First-principles data

Crystal	Space group	System	Theory	Remark	Result	measured
tetragonal Rb2SiH5F	#107	(100) facet, 5.7 Å film	r²SCAN	-	valence band maximum below the vacuum level 4.5 eV	-
tetragonal RbCaF3	#127	substitutional Cs impurity at the Rb site, 1 in 6	PBEsol	-	computed widest gap in the density of states around E_F 6.663 eV; computed occupied-unoccupied gap 6.663 eV	undoped RbCaF3 (Pm-3m): band gap = 10.9 eV
O1-NiO2	-	substitutional Zn impurity at the Ni site, 11.1% Zn	HSE06+D3(BJ)	-	computed widest gap in the density of states around E_F 1.012 eV; computed occupied-unoccupied gap 0.995 eV; total spin moment per cell 2 μB; largest atomic spin magnetic moment 0.327 μB	-
rhombohedral Bi2Te3	#160	2D slab, 1 layer	LDA	-	computed E_g 0.8 eV	Bi2Te3 (rhombohedral tetradymite, R-3m): band gap = 0.14 eV (film, 10 layers, 300 K, ARPES)
YVO4	C2/c	Nb substituting for Y, 1 in 4	GAM	-	total spin moment per cell 1.997 μB; largest atomic spin magnetic moment 0.886 μB	-
tetragonal SrMg2InSn	#107	(100) facet, 4.7 Å film	BEEF-vdW	doubtful: it includes the strain energy of another functional's geometry	specific surface energy 0.7 J/m^2	-
trigonal Sc3MnAl3Si2	#157	neutral missing Sc atom, 27-atom cell	HISS	not the ground state	average DOS within approximately ±0.4 eV of the Fermi level 0.317 states/eV per atom; spin polarisation in the vicinity of the Fermi level -10.50 %; largest atomic spin magnetic moment 3.902 μB	-
rhombohedral RuAgF6	#148	-	TASK	-	computed widest gap in the density of states around E_F 0.914 eV; computed occupied-unoccupied gap 0.914 eV	-
tetragonal Ca2Pt3NiSi4	#115	neutral antisite Ni on the Si sublattice (site 1 of 3), 30-atom cell, from the pure elements	r²SCAN	-	formation energy E_f 1.0 eV	-
trigonal Y4CuAg3Se8	#156	-	PBEsol	-	m_h* (harmonic average over directions) 0.399 mₑ; E_mix (ref. YCuSe2 and YAgSe2, both P3m1) 4.724 meV per atom	-
Zn2Cr3AlSe8	R-3m	neutral Zn-on-Cr antisite, 28-atom cell	PBEsol+DMFT	-	maximum long-time d-shell magnetic moment in the paramagnetic phase 3.246 μB; largest unscreened (instantaneous) d-shell local moment 3.447 μB	-
orthorhombic KLiCu2Cl4	#23	(001) facet, 12.0 Å film	HISS	-	computed direct band gap 4.599 eV	-